Relaxed structures from a DFT study of In on C's site in Si2CN4 (Aea2)

They can include metastable forms and reference structures, such as a clean host or a free molecule. Learned potentials proposed many of the starting structures, and made any amorphous part.

A periodic cell (C11InN48Si24, atomic moments summing to 0.7 μB), relaxed in r2SCAN with forces of up to 0.44 eV/Å left:
84
Lattice="10.9346 0 0 5.4673 -6.963 -7.2743 5.4673 6.963 -7.2743" pbc="T T T"
C 16.399 0.003 -14.347
N 13.823 -1.172 -11.867
C 13.681 0.023 -11.896
C 19.112 -0.02 -11.894
N 13.56 1.227 -11.86
N 18.976 1.176 -11.874
N 19.224 -1.224 -11.849
Si 7.598 -4.144 -9.687
Si 13.121 -4.143 -9.701
Si 10.388 -2.82 -9.716
Si 15.818 -2.758 -9.728
Si 11.476 2.828 -9.716
Si 16.981 2.766 -9.725
Si 8.744 4.15 -9.7
Si 14.264 4.15 -9.689
N 15.922 -1.098 -9.476
C 10.931 0.004 -9.466
C 16.401 0.005 -9.493
N 16.877 1.109 -9.454
N 10.619 -1.163 -9.437
N 11.242 1.171 -9.435
N 8.91 -3.307 -8.954
N 12.954 3.313 -8.954
N 11.627 -3.744 -8.949
N 17.103 -3.564 -8.941
N 14.353 -3.228 -8.941
N 7.511 3.238 -8.94
N 15.696 3.577 -8.942
N 10.238 3.752 -8.948
Si 11.474 -4.132 -7.278
Si 5.88 -3.947 -7.263
Si 8.712 -2.868 -7.294
Si 14.156 -2.738 -7.286
Si 7.706 2.747 -7.285
Si 13.153 2.875 -7.294
Si 15.981 3.96 -7.262
Si 10.39 4.138 -7.277
N 13.533 -1.165 -7.186
C 8.309 -0.034 -7.167
C 13.555 0.041 -7.168
N 8.325 1.172 -7.188
N 8.312 -1.239 -7.101
N 13.556 1.246 -7.105
N 10.747 5.775 -7.052
N 11.115 -5.768 -7.048
N 15.87 -5.324 -7.038
N 5.991 5.338 -7.047
N 7.459 -3.784 -6.535
N 12.989 -3.768 -6.527
N 10.226 -3.2 -6.529
N 15.719 -2.79 -6.529
N 6.143 2.802 -6.528
N 11.638 3.205 -6.529
N 8.876 3.773 -6.526
N 14.402 3.794 -6.534
Si 13.148 -4.157 -4.866
Si 7.648 -4.127 -4.859
Si 10.404 -2.824 -4.86
Si 11.461 2.824 -4.86
Si 14.212 4.132 -4.857
Si 8.717 4.162 -4.865
Si 4.919 -2.74 -4.82
Si 6.008 2.748 -4.819
C 10.932 0 -4.654
N 10.846 -1.204 -4.613
N 11.018 1.204 -4.615
N 5.345 -1.192 -4.293
C 5.463 0.005 -4.346
N 5.58 1.202 -4.288
N 6.122 -3.791 -4.127
N 11.618 -3.81 -4.121
N 3.405 -3.164 -4.102
N 8.866 -3.115 -4.11
N 12.998 3.114 -4.109
N 7.523 3.17 -4.103
N 4.806 3.8 -4.127
N 10.246 3.81 -4.122
N 3.043 -1.121 -2.224
C 2.634 0.002 -2.181
C 8.293 0.005 -2.182
N 7.889 1.13 -2.224
N 8.809 -1.105 -2.045
N 2.11 1.109 -2.041
In 10.935 0.008 -0.662

A periodic cell (C23InN96Si48, charge +2, atomic moments summing to 0.7 μB), relaxed in r2SCAN:
168
Lattice="0 -13.9259 0 0 0 -14.5487 10.9346 -6.963 -7.2743" pbc="T T T"
N 10.269 -17.416 -21.087
Si 7.67 -18.004 -19.421
Si 10.445 -16.835 -19.45
N 10.9 -15.197 -19.362
Si 8.754 -9.695 -19.397
C 8.239 -6.891 -19.151
N 8.044 -5.705 -19.191
N 8.448 -8.076 -19.047
N 8.915 -17.063 -18.674
N 7.534 -10.675 -18.663
N 10.251 -10.14 -18.647
Si 8.753 -16.686 -17
Si 7.692 -11.043 -16.99
Si 4.909 -9.77 -16.968
Si 10.418 -9.759 -16.975
Si 6.022 -4.134 -16.996
C 8.223 -13.864 -16.765
N 8.369 -15.062 -16.738
N 8.065 -12.67 -16.727
N 10.866 -8.146 -16.749
C 5.409 -6.946 -16.721
N 5.651 -5.762 -16.732
N 5.15 -8.124 -16.645
N 7.521 -17.65 -16.238
N 10.259 -17.051 -16.236
N 6.165 -10.702 -16.232
N 3.404 -10.255 -16.213
N 8.895 -10.07 -16.225
N 4.77 -3.172 -16.238
Si 7.68 -17.991 -14.558
Si 4.903 -16.727 -14.577
Si 10.417 -16.691 -14.56
Si 0.534 -11.512 -14.56
Si 6.042 -11.054 -14.565
Si 8.746 -9.7 -14.551
Si 2.128 -4.281 -14.559
Si 3.199 -9.932 -14.535
In 2.363 -14.945 -14.361
C 5.325 -13.871 -14.37
N 0.729 -13.496 -14.433
N 0.201 -0.9 -14.433
N 10.78 -15.072 -14.292
N 4.76 -14.981 -14.344
C 10.921 -13.876 -14.29
N 5.753 -12.762 -14.349
N 8.377 -8.07 -14.299
C 2.598 -7.111 -14.273
C 8.162 -6.885 -14.305
N 2.729 -8.312 -14.249
N 2.459 -5.902 -14.238
N 7.93 -5.701 -14.25
N 6.167 -17.542 -13.795
N 8.908 -17.057 -13.794
N 2.062 -11.054 -13.786
N 7.522 -10.674 -13.798
N 4.746 -10.213 -13.802
N 10.251 -10.072 -13.797
N 0.681 -3.677 -13.804
N 3.349 -3.206 -13.838
Si 8.757 -16.696 -12.111
N 2.719 -15.158 -12.141
Si 2.214 -11.164 -12.06
Si 7.692 -11.049 -12.119
Si 4.938 -9.766 -12.139
Si 10.422 -9.744 -12.115
C 0.032 -7.027 -12.056
Si 0.48 -4.171 -12.146
Si 6.011 -4.092 -12.133
Si 3.227 -2.921 -12.1
N 5.255 -8.112 -11.973
C 5.438 -6.92 -11.987
N 0.109 -5.818 -11.997
N 5.605 -5.723 -11.968
C 8.236 -13.872 -11.891
N 8.054 -12.68 -11.889
N 8.406 -15.066 -11.843
C 2.682 -13.972 -11.779
N 10.847 -8.139 -11.812
N 2.601 -12.801 -11.587
N 7.509 -17.65 -11.377
N 10.262 -17.101 -11.362
N 0.696 -10.817 -11.354
N 6.175 -10.692 -11.373
N 3.43 -10.161 -11.385
N 8.905 -10.083 -11.368
N 2.015 -3.854 -11.368
N 4.752 -3.152 -11.387
Si 7.672 -18.013 -9.7
Si 10.466 -16.809 -9.673
Si 4.914 -16.706 -9.697
Si 0.531 -11.102 -9.66
Si 6.045 -11.067 -9.693
Si 3.285 -9.782 -9.699
Si 8.755 -9.713 -9.694
Si 2.185 -4.171 -9.669
N 5.21 -15.061 -9.51
C 5.461 -13.88 -9.493
N 2.899 -8.16 -9.48
C 2.736 -6.969 -9.454
C 8.204 -6.904 -9.453
C 0.021 -13.908 -9.43
N 5.688 -12.699 -9.44
N 8.369 -8.098 -9.408
N 2.573 -5.777 -9.373
N 8.04 -5.71 -9.435
N 0.126 -12.709 -9.334
N 6.155 -17.64 -8.959
N 8.92 -17.07 -8.956
N 2.067 -10.748 -8.954
N 4.809 -10.114 -8.96
N 10.296 -10.045 -8.951
N 3.399 -3.16 -8.962
N 7.564 -10.712 -8.947
N 0.671 -3.789 -8.946
Si 8.804 -16.75 -7.274
Si 2.229 -11.078 -7.273
Si 7.755 -11.057 -7.267
Si 4.982 -9.744 -7.285
Si 10.452 -9.532 -7.298
Si 0.511 -4.11 -7.263
Si 5.996 -4.087 -7.281
Si 3.244 -2.786 -7.28
C 5.5 -6.917 -7.053
N 2.865 -15.091 -7.028
N 8.659 -15.071 -6.988
C 2.727 -13.894 -7.032
C 8.413 -13.881 -7.015
N 2.589 -12.698 -6.974
N 8.191 -12.688 -6.992
N 5.347 -8.114 -7.024
N 5.655 -5.72 -7.024
N 0.122 -5.718 -6.948
N 7.5 -17.604 -6.536
N 0.705 -10.695 -6.547
N 6.21 -10.717 -6.538
N 3.46 -10.112 -6.539
N 8.929 -9.961 -6.547
N 2.034 -3.76 -6.528
N 4.766 -3.129 -6.531
Si 4.923 -16.694 -4.857
Si 0.532 -11.078 -4.886
Si 6.028 -11.063 -4.862
Si 3.284 -9.746 -4.871
Si 2.184 -4.143 -4.863
C 0.042 -13.905 -4.624
C 5.463 -13.879 -4.604
N 0.19 -12.71 -4.637
N 5.682 -12.696 -4.593
N 2.911 -8.13 -4.601
C 2.751 -6.938 -4.619
N 2.599 -5.744 -4.569
N 5.229 -15.064 -4.536
N 6.154 -17.656 -4.111
N 2.042 -10.702 -4.13
N 4.785 -10.12 -4.098
N 0.673 -3.8 -4.096
N 3.399 -3.152 -4.112
N 2.712 -12.824 -2.519
Si 2.208 -11.156 -2.502
C 2.743 -14 -2.367
Si 0.483 -4.186 -2.426
Si 3.24 -2.916 -2.445
C 0.056 -7.032 -2.158
N 0.061 -5.817 -2.152
N 0.06 -8.245 -2.103
N 2.748 -15.195 -2.007
N 0.684 -11 -1.683
N 2.038 -3.891 -1.681

A periodic cell (C11InN48Si24, charge +2, atomic moments summing to 0.7 μB), relaxed in r2SCAN with forces of up to 0.24 eV/Å left:
84
Lattice="10.9346 0 0 5.4673 -6.963 -7.2743 5.4673 6.963 -7.2743" pbc="T T T"
C 16.346 0.079 -14.304
N 13.765 -1.027 -12.22
N 19.456 -1.116 -12.086
C 19.203 0.058 -11.967
C 13.721 0.148 -11.842
N 18.97 1.234 -11.807
N 13.631 1.318 -11.631
Si 7.647 -4.056 -9.759
Si 13.107 -4.116 -9.691
Si 10.371 -2.799 -9.708
Si 15.856 -2.828 -9.678
Si 11.38 2.829 -9.704
Si 16.904 2.786 -9.735
Si 8.681 4.211 -9.705
Si 14.113 4.188 -9.687
N 10.751 -1.164 -9.552
C 10.838 0.037 -9.494
N 16.259 -1.213 -9.406
C 16.442 -0.023 -9.417
N 10.921 1.238 -9.383
N 16.632 1.169 -9.362
N 17.07 -3.851 -8.962
N 7.467 3.226 -8.965
N 12.902 3.174 -8.966
N 15.629 3.7 -8.994
N 10.199 3.878 -8.975
N 11.596 -3.745 -8.943
N 8.856 -3.152 -8.939
N 14.341 -3.185 -8.947
Si 6.069 -4.261 -7.272
Si 11.433 -4.072 -7.261
Si 14.219 -2.867 -7.265
Si 8.727 -2.777 -7.265
Si 12.988 2.727 -7.306
Si 7.714 2.807 -7.328
Si 15.68 3.899 -7.342
Si 10.372 4.226 -7.302
N 13.296 1.096 -7.056
In 7.276 6.21 -7.062
N 10.981 -5.686 -6.993
N 8.304 -1.156 -7.035
N 13.987 -1.216 -6.966
C 13.636 -0.064 -7.039
C 8.18 0.034 -7.03
N 8.049 1.237 -6.955
N 10.716 5.843 -7.002
N 6.265 -5.93 -6.925
N 8.803 3.914 -6.571
N 12.955 -3.772 -6.522
N 7.536 -3.748 -6.485
N 15.702 -3.369 -6.526
N 10.245 -3.067 -6.513
N 6.173 3.209 -6.5
N 11.511 3.193 -6.545
N 14.241 3.651 -6.543
N 5.891 4.785 -6.512
Si 4.907 -2.85 -4.886
Si 11.396 2.899 -4.855
Si 8.69 4.229 -4.856
Si 14.176 4.179 -4.894
Si 13.097 -4.118 -4.845
Si 7.655 -4.044 -4.8
Si 10.383 -2.718 -4.828
Si 5.972 2.804 -4.777
N 5.342 -1.22 -4.728
C 5.519 -0.031 -4.742
N 5.71 1.163 -4.725
C 10.939 0.082 -4.558
N 10.83 -1.12 -4.516
N 11.069 1.281 -4.521
N 6.109 -3.789 -4.095
N 11.565 -3.773 -4.114
N 3.361 -3.075 -4.107
N 8.832 -3.015 -4.1
N 7.471 3.293 -4.084
N 12.894 3.342 -4.119
N 4.697 3.703 -4.082
N 10.184 3.881 -4.107
N 2.704 1.248 -2.493
C 2.758 0.081 -2.292
N 7.962 1.195 -2.257
C 8.174 0.017 -2.139
N 8.394 -1.164 -1.958
N 2.751 -1.107 -1.893

A periodic cell (C23InN96Si48, charge +2, atomic moments summing to 0.6 μB), relaxed in r2SCAN with forces of up to 0.11 eV/Å left:
168
Lattice="0 -13.9259 0 0 0 -14.5487 10.9346 -6.963 -7.2743" pbc="T T T"
N 10.264 -17.385 -21.097
Si 7.632 -18.163 -19.408
Si 10.398 -16.879 -19.449
Si 8.734 -9.886 -19.437
N 8.518 -8.216 -19.371
N 10.758 -15.213 -19.325
C 8.221 -7.049 -19.271
N 7.933 -5.884 -19.137
N 8.888 -17.212 -18.677
N 7.471 -10.733 -18.648
N 10.207 -10.319 -18.634
Si 8.723 -16.756 -17.018
Si 7.665 -11.099 -16.976
Si 4.934 -9.753 -16.988
Si 10.39 -9.79 -16.999
Si 5.982 -4.136 -16.977
N 8.354 -15.115 -16.851
N 10.768 -8.147 -16.906
C 8.194 -13.921 -16.805
N 8.031 -12.727 -16.709
N 5.241 -8.124 -16.684
C 5.412 -6.931 -16.7
N 5.565 -5.736 -16.643
N 7.493 -17.689 -16.233
N 10.229 -17.097 -16.244
N 6.153 -10.71 -16.233
N 3.429 -10.185 -16.229
N 8.885 -10.122 -16.229
N 4.767 -3.12 -16.245
Si 7.659 -18.037 -14.553
Si 4.948 -16.677 -14.58
Si 10.384 -16.703 -14.572
Si 0.641 -11.305 -14.554
Si 6.012 -11.036 -14.556
Si 3.279 -9.808 -14.561
Si 8.74 -9.745 -14.555
Si 2.298 -4.224 -14.598
N 10.738 -15.072 -14.33
N 5.17 -15.029 -14.324
In 1.8 -14.759 -14.342
C 5.422 -13.845 -14.33
N 5.602 -12.66 -14.276
N 2.802 -8.198 -14.338
N 8.366 -8.118 -14.303
C 2.731 -7.004 -14.322
C 8.172 -6.929 -14.31
N 7.971 -5.74 -14.254
N 0.806 -12.967 -14.183
N 2.647 -5.798 -14.238
N 6.14 -17.624 -13.81
N 8.879 -17.075 -13.804
N 2.108 -10.788 -13.76
N 7.524 -10.722 -13.809
N 4.799 -10.061 -13.81
N 10.254 -10.099 -13.8
N 0.757 -3.844 -13.764
N 3.392 -3.12 -13.845
N 0.438 -2.268 -13.796
N 2.846 -14.98 -12.279
Si 8.729 -16.745 -12.118
Si 7.649 -11.103 -12.139
Si 2.244 -11.025 -12.062
Si 10.396 -9.772 -12.117
Si 4.951 -9.68 -12.135
Si 5.97 -4.069 -12.137
Si 3.269 -2.758 -12.144
C 0.083 -7.079 -11.997
Si 0.567 -4.241 -12.029
C 8.181 -13.926 -11.873
C 2.822 -13.806 -11.879
N 7.97 -12.737 -11.856
N 5.369 -8.066 -11.886
C 5.425 -6.862 -11.911
N 0.363 -5.898 -11.925
N 5.467 -5.656 -11.881
N 8.387 -15.114 -11.827
N 10.795 -8.164 -11.785
N 2.739 -12.642 -11.647
N 7.491 -17.714 -11.388
N 10.234 -17.162 -11.379
N 4.778 -16.961 -11.393
N 0.706 -10.782 -11.36
N 6.136 -10.693 -11.401
N 8.87 -10.14 -11.388
N 3.423 -9.993 -11.374
N 2.051 -3.673 -11.356
Si 7.629 -18.142 -9.726
Si 10.413 -16.875 -9.694
Si 4.962 -16.674 -9.69
Si 0.536 -11.105 -9.676
Si 5.93 -11.062 -9.737
Si 8.692 -9.851 -9.711
Si 3.255 -9.67 -9.683
Si 2.235 -4.045 -9.668
C 0.011 -13.921 -9.522
C 5.43 -13.865 -9.475
N 5.448 -12.661 -9.495
N 7.896 -5.882 -9.518
N 2.66 -5.658 -9.469
N 10.812 -15.253 -9.383
N 5.394 -15.07 -9.403
N 0.202 -12.737 -9.377
N 2.864 -8.058 -9.378
C 8.191 -7.048 -9.446
C 2.76 -6.859 -9.449
N 8.499 -8.215 -9.311
N 6.136 -17.705 -8.965
N 8.903 -17.262 -8.961
N 7.458 -10.809 -8.974
N 2.052 -10.683 -8.967
N 10.198 -10.366 -8.998
N 4.777 -10.043 -8.963
N 0.7 -3.739 -8.945
N 3.431 -3.045 -8.949
Si 8.763 -16.914 -7.287
Si 7.529 -11.293 -7.32
Si 2.211 -11.028 -7.29
Si 10.247 -10.152 -7.345
Si 4.941 -9.734 -7.278
Si 0.545 -4.101 -7.267
Si 5.954 -4.141 -7.284
Si 3.279 -2.718 -7.262
C 8.155 -14.105 -7.099
N 7.804 -12.948 -7.136
C 0.009 -6.921 -7.053
N 8.512 -15.254 -7.016
N 2.914 -15.028 -6.968
C 2.768 -13.832 -7.015
N 2.629 -12.636 -6.998
C 5.452 -6.946 -7.026
N 0.218 -5.733 -6.992
N 5.475 -5.741 -7.04
N 5.432 -8.153 -6.948
N 0.679 -10.705 -6.561
N 3.403 -10.023 -6.551
N 7.49 -17.803 -6.538
N 6.082 -10.807 -6.542
N 8.816 -10.425 -6.539
N 2.06 -3.703 -6.534
N 4.79 -3.112 -6.518
Si 0.535 -11.099 -4.9
Si 3.253 -9.685 -4.878
Si 2.225 -4.079 -4.87
Si 4.953 -16.695 -4.84
Si 5.952 -11.086 -4.848
N 0.255 -12.75 -4.651
C 0.046 -13.936 -4.619
C 5.473 -13.894 -4.556
N 2.886 -8.066 -4.579
C 2.796 -6.865 -4.608
N 2.716 -5.661 -4.565
N 5.371 -15.096 -4.508
N 5.57 -12.695 -4.519
N 6.128 -17.732 -4.107
N 2.033 -10.667 -4.144
N 4.759 -10.079 -4.118
N 0.686 -3.814 -4.123
N 3.391 -3.037 -4.1
N 2.735 -12.754 -2.486
Si 2.226 -11.084 -2.509
Si 0.556 -4.279 -2.485
Si 3.244 -2.799 -2.42
C 2.776 -13.917 -2.275
C 0.085 -7.107 -2.184
N 0.314 -5.918 -2.187
N 2.745 -15.102 -1.864
N 0.719 -10.905 -1.696
N 2.045 -3.816 -1.691

A periodic cell (C11InN48Si24, charge +2, atomic moments summing to 0.6 μB), relaxed in r2SCAN:
84
Lattice="10.9346 0 0 5.4673 -6.963 -7.2743 5.4673 6.963 -7.2743" pbc="T T T"
C 16.344 0.082 -14.3
N 13.751 -1.021 -12.278
N 19.42 -1.102 -12.073
C 19.191 0.078 -11.964
C 13.69 0.149 -11.885
N 18.978 1.258 -11.811
N 13.567 1.313 -11.653
Si 7.651 -4.059 -9.759
Si 13.114 -4.097 -9.685
Si 10.364 -2.792 -9.692
Si 15.862 -2.823 -9.674
Si 11.375 2.841 -9.696
Si 16.893 2.794 -9.731
Si 8.669 4.208 -9.699
Si 14.108 4.201 -9.678
N 10.724 -1.154 -9.514
C 10.825 0.046 -9.474
N 16.316 -1.224 -9.378
C 16.447 -0.026 -9.418
N 10.92 1.248 -9.383
N 16.583 1.174 -9.393
N 17.071 -3.871 -8.961
N 7.459 3.222 -8.956
N 12.898 3.184 -8.96
N 15.629 3.724 -8.988
N 10.188 3.884 -8.97
N 11.596 -3.738 -8.939
N 8.855 -3.167 -8.925
N 14.347 -3.164 -8.938
Si 6.044 -4.271 -7.27
Si 11.433 -4.066 -7.257
Si 8.703 -2.795 -7.252
Si 14.222 -2.847 -7.257
Si 12.989 2.744 -7.297
Si 7.703 2.803 -7.313
Si 15.678 3.933 -7.334
Si 10.362 4.226 -7.295
N 5.918 -6.006 -7.182
In 7.189 6.264 -7.109
N 11.024 -5.688 -6.977
N 8.287 -1.172 -7.024
N 14.003 -1.193 -6.961
C 8.149 0.016 -7.027
C 13.633 -0.047 -7.03
N 13.273 1.107 -7.043
N 7.998 1.216 -6.963
N 10.674 5.853 -7.012
N 8.811 3.884 -6.56
N 7.519 -3.782 -6.482
N 12.951 -3.742 -6.518
N 15.707 -3.343 -6.515
N 10.228 -3.08 -6.509
N 6.17 3.232 -6.485
N 11.514 3.21 -6.54
N 14.24 3.67 -6.535
N 5.886 4.808 -6.486
Si 4.907 -2.825 -4.877
Si 11.388 2.91 -4.853
Si 8.683 4.236 -4.862
Si 14.168 4.196 -4.886
Si 13.1 -4.094 -4.845
Si 7.647 -4.027 -4.795
Si 10.379 -2.715 -4.83
Si 5.966 2.828 -4.763
N 5.347 -1.199 -4.7
C 5.516 -0.009 -4.701
N 5.697 1.185 -4.665
C 10.919 0.094 -4.571
N 10.823 -1.11 -4.544
N 11.033 1.295 -4.521
N 6.101 -3.78 -4.089
N 11.569 -3.753 -4.107
N 3.359 -3.054 -4.103
N 8.833 -3.015 -4.091
N 7.463 3.32 -4.072
N 12.889 3.343 -4.115
N 4.689 3.726 -4.07
N 10.182 3.902 -4.103
N 2.695 1.239 -2.502
C 2.746 0.073 -2.295
N 7.987 1.217 -2.26
C 8.179 0.035 -2.141
N 8.371 -1.151 -1.97
N 2.722 -1.113 -1.888

A periodic cell (C23InN96Si48, charge +2, atomic moments summing to 0.6 μB), relaxed in r2SCAN:
168
Lattice="0 -13.9259 0 0 0 -14.5487 10.9346 -6.963 -7.2743" pbc="T T T"
N 10.273 -17.37 -21.081
Si 7.64 -18.156 -19.397
Si 10.398 -16.863 -19.436
Si 8.73 -9.881 -19.427
N 8.503 -8.214 -19.358
N 10.77 -15.205 -19.303
C 8.222 -7.043 -19.26
N 7.951 -5.874 -19.124
N 8.888 -17.196 -18.669
N 7.469 -10.734 -18.64
N 10.205 -10.305 -18.625
Si 8.726 -16.751 -17.007
Si 7.665 -11.099 -16.967
Si 4.936 -9.754 -16.977
Si 10.388 -9.79 -16.987
Si 5.987 -4.136 -16.969
N 10.775 -8.15 -16.883
N 8.358 -15.113 -16.821
C 8.197 -13.919 -16.788
N 8.036 -12.725 -16.704
N 5.254 -8.126 -16.68
C 5.419 -6.933 -16.695
N 5.567 -5.737 -16.638
N 7.498 -17.687 -16.226
N 10.234 -17.093 -16.237
N 6.151 -10.718 -16.226
N 3.428 -10.181 -16.219
N 8.883 -10.122 -16.219
N 4.767 -3.126 -16.241
Si 4.95 -16.693 -14.574
Si 10.388 -16.707 -14.564
Si 0.63 -11.305 -14.553
Si 2.291 -4.225 -14.588
Si 7.665 -18.042 -14.548
N 0.497 -13.035 -14.487
Si 6.007 -11.052 -14.549
Si 3.272 -9.816 -14.548
Si 8.734 -9.751 -14.544
In 1.728 -14.707 -14.373
N 10.755 -15.079 -14.316
N 5.192 -15.048 -14.318
C 5.425 -13.862 -14.324
N 5.591 -12.673 -14.27
N 2.816 -8.202 -14.324
N 8.361 -8.125 -14.286
C 2.716 -7.011 -14.314
C 8.176 -6.934 -14.299
N 7.986 -5.743 -14.25
N 2.599 -5.808 -14.233
N 6.147 -17.636 -13.803
N 8.881 -17.074 -13.798
N 2.1 -10.801 -13.761
N 7.519 -10.732 -13.803
N 4.794 -10.076 -13.802
N 10.249 -10.108 -13.794
N 0.753 -3.834 -13.754
N 3.402 -3.146 -13.837
N 0.435 -2.265 -13.791
N 2.833 -14.989 -12.304
Si 8.733 -16.746 -12.112
Si 7.649 -11.108 -12.132
Si 2.241 -11.018 -12.066
Si 10.394 -9.78 -12.112
Si 4.952 -9.688 -12.13
Si 5.973 -4.073 -12.13
Si 3.268 -2.764 -12.146
C 0.08 -7.067 -11.983
Si 0.563 -4.229 -12.02
C 8.188 -13.929 -11.864
C 2.8 -13.816 -11.906
N 5.361 -8.071 -11.883
C 5.425 -6.867 -11.904
N 0.343 -5.883 -11.919
N 5.474 -5.662 -11.87
N 8.398 -15.116 -11.816
N 7.975 -12.74 -11.848
N 10.8 -8.172 -11.78
N 2.696 -12.652 -11.676
N 7.493 -17.712 -11.378
N 10.237 -17.172 -11.373
N 0.702 -10.783 -11.356
N 6.137 -10.696 -11.395
N 8.87 -10.144 -11.38
N 3.426 -10.009 -11.368
N 4.776 -3.043 -11.386
N 2.051 -3.673 -11.348
Si 7.636 -18.149 -9.718
Si 10.419 -16.886 -9.692
Si 4.963 -16.681 -9.683
Si 0.534 -11.106 -9.67
Si 5.931 -11.069 -9.732
Si 8.688 -9.856 -9.703
Si 3.258 -9.681 -9.679
Si 2.233 -4.053 -9.663
C 0.011 -13.923 -9.508
C 5.425 -13.87 -9.47
N 5.447 -12.667 -9.494
N 7.898 -5.888 -9.518
N 2.645 -5.671 -9.467
N 10.846 -15.273 -9.376
N 5.383 -15.074 -9.396
N 0.195 -12.737 -9.374
N 2.867 -8.069 -9.38
C 8.191 -7.054 -9.437
C 2.755 -6.87 -9.448
N 8.487 -8.223 -9.3
N 6.142 -17.71 -8.957
N 8.912 -17.266 -8.953
N 7.456 -10.818 -8.966
N 2.053 -10.69 -8.962
N 10.195 -10.372 -8.991
N 4.778 -10.051 -8.957
N 0.699 -3.743 -8.942
N 3.435 -3.063 -8.941
Si 8.77 -16.913 -7.28
Si 7.532 -11.295 -7.311
Si 2.209 -11.038 -7.284
Si 10.241 -10.146 -7.339
Si 4.939 -9.741 -7.272
Si 0.542 -4.107 -7.265
Si 5.963 -4.142 -7.275
Si 3.278 -2.73 -7.256
C 8.168 -14.103 -7.091
N 7.815 -12.946 -7.119
N 8.527 -15.252 -7.017
N 2.919 -15.038 -6.965
C 2.768 -13.842 -7.013
N 2.625 -12.646 -6.997
C 5.458 -6.951 -7.019
C 0.013 -6.926 -7.044
N 0.212 -5.737 -6.988
N 5.5 -5.746 -7.028
N 5.418 -8.156 -6.945
N 0.678 -10.716 -6.552
N 7.495 -17.793 -6.526
N 6.082 -10.809 -6.533
N 8.813 -10.417 -6.53
N 3.402 -10.035 -6.545
N 2.057 -3.712 -6.527
N 4.789 -3.122 -6.51
Si 0.537 -11.11 -4.892
Si 3.258 -9.69 -4.873
Si 2.221 -4.085 -4.863
Si 4.951 -16.702 -4.832
Si 5.954 -11.091 -4.839
C 0.053 -13.945 -4.608
C 5.471 -13.9 -4.55
N 0.269 -12.76 -4.636
N 2.892 -8.072 -4.575
C 2.794 -6.872 -4.604
N 2.708 -5.668 -4.559
N 5.359 -15.101 -4.5
N 5.574 -12.702 -4.513
N 6.131 -17.733 -4.1
N 2.037 -10.671 -4.14
N 4.759 -10.088 -4.106
N 0.681 -3.824 -4.117
N 3.389 -3.046 -4.094
N 2.76 -12.756 -2.479
Si 2.243 -11.088 -2.507
Si 0.55 -4.288 -2.479
Si 3.241 -2.81 -2.412
C 2.788 -13.921 -2.27
C 0.094 -7.121 -2.179
N 0.298 -5.928 -2.187
N 2.738 -15.106 -1.859
N 0.734 -10.919 -1.694
N 2.038 -3.821 -1.683
